DFT results

When K3Cs5S2Se2 (Cm, No. 8) (-1.2% uniaxial strain along [100]) is calculated with r²SCAN (remark: without LO-TO splitting), the ω_max(Γ) is 174 1/cm.
When TiNbNi2Zn2 (P-3m1) is calculated with HSE (remark: without LO-TO splitting), the ω_max(Γ) is 311 1/cm.
We ran GGA-PBEsol on Ag4CuZn (C2/m, No. 12) (remark: without LO-TO splitting) and found that its ω_max(Γ) is 195 1/cm.
When InCs3P2 (Ibam, No. 72) is calculated with MACE-MPA-0 (machine-learned potential) (remark: without LO-TO splitting), the ω_max(Γ) is 246 1/cm.
We ran r²SCAN on In2Tl3Cl2Br3 (Cm, No. 8) (+2.4% biaxial strain in the (001) plane, other dimensions held) (remark: without LO-TO splitting) and found that its ω_max(Γ) is 112 1/cm.
When Mg3PI3 (Pm, No. 6) is calculated with GGA-PBEsol (remark: without LO-TO splitting), the ω_max(Γ) is 412 1/cm.
We ran GGA-PBEsol on YNbSe4 (C2/c) (remark: without LO-TO splitting) and found that its ω_max(Γ) is 275 1/cm.
We ran HSE on Zn2AuMgSe4 (I-42m, No. 121) (remark: without LO-TO splitting) and found that its ω_max(Γ) is 277 1/cm.
When Au2BaP4 (Fddd, No. 70) (+2% biaxial strain in the (010) plane, other dimensions held) is calculated with r²SCAN (remark: without LO-TO splitting), the ω_max(Γ) is 450 1/cm.
We ran GGA-PBEsol on ordered Ti0.2Zr0.8 (R-3m, No. 166) (remark: without LO-TO splitting) and found that its ω_max(Γ) is 156 1/cm.
When rhombohedral Bi2Te3 (R-3m) (+1.5% uniaxial strain along [11-20]) is calculated with HSE06+D3(BJ) (remark: without LO-TO splitting), the ω_max(Γ) is 152 1/cm. In the lab, unstrained Bi2Te3 (tetradymite, R-3m) shows a highest zone-centre phonon of 134 cm⁻¹ (Raman spectroscopy).
We ran r²SCAN on PbCo2LaSi (I4mm, No. 107) (remark: without LO-TO splitting) and found that its ω_max(Γ) is 395 1/cm.
We ran GGA-PBEsol on Nb7Pt (I4/mmm) (on the lattice of V7Pt) (remark: without LO-TO splitting) and found that its ω_max(Γ) is 355 1/cm.
When GaZnRhIr (F-43m, No. 216) (+1.5% biaxial strain in the (110) plane) is calculated with MACE-MPA-0 (machine-learned potential) (remark: without LO-TO splitting), the ω_max(Γ) is 195 1/cm.
We ran HISS on Cd2BaSb (P4mm, No. 99) (remark: without LO-TO splitting) and found that its ω_max(Γ) is 129 1/cm.
We ran PET-MAD-S 1.6+D3(BJ) (machine-learned potential) on Zn5HgS4Te2 (R3, No. 146) (remark: without LO-TO splitting) and found that its ω_max(Γ) is 317 1/cm.
When chalcopyrite SnCdP2 (I-42d, No. 122) is calculated with GGA-PBEsol (remark: without LO-TO splitting), the ω_max(Γ) is 339 1/cm.
When PbHgS2 (P-4m2, No. 115) (at 1.5 GPa) is calculated with HSE (remark: without LO-TO splitting), the ω_max(Γ) is 266 1/cm.
We ran PET-OMat-S (machine-learned potential) on Nb4B2SnS (P-6m2) (remark: without LO-TO splitting) and found that its ω_max(Γ) is 636 1/cm.
We ran rev-vdW-DF2 on alpha-O (C2/m) (at 3 GPa) (remark: without LO-TO splitting) and found that its ω_max(Γ) is 1561 1/cm.
When rock-salt ScSe is calculated with GGA-PBEsol (remark: without LO-TO splitting), the ω_max(Γ) is 246 1/cm.
We ran r²SCAN on BiCdRbI6 (P312, No. 149) (at 4.5 GPa) (remark: without LO-TO splitting) and found that its ω_max(Γ) is 149 1/cm.
When ordered SrI0.5Br1.5 (P-4m2, No. 115) is calculated with GGA-PBEsol (remark: without LO-TO splitting), the ω_max(Γ) is 132 1/cm.
When MgSF (C2/m, No. 12) is calculated with r²SCAN (remark: without LO-TO splitting), the ω_max(Γ) is 535 1/cm.